Simulation summary

## (10-12) AuBaSi surface (space group P63/mmc)
DFT-r2SCAN results
work function φ: 3.12 eV

## perovskite lanthanum lutetium oxide
DFT-HSE06 results
computed energy band gap: 6.36 eV
measured: optical gap = 5.6 eV (at an unstated temperature, on a single crystal)

## Be6MgN4 (space group P-3m1)
DFT-r2SCAN results
formation energy from the elements: -0.85 eV atom⁻¹

## Mo3Sb2O12 (space group Pbcn)
DFT-HSE06 results
computed energy band gap: 4.07 eV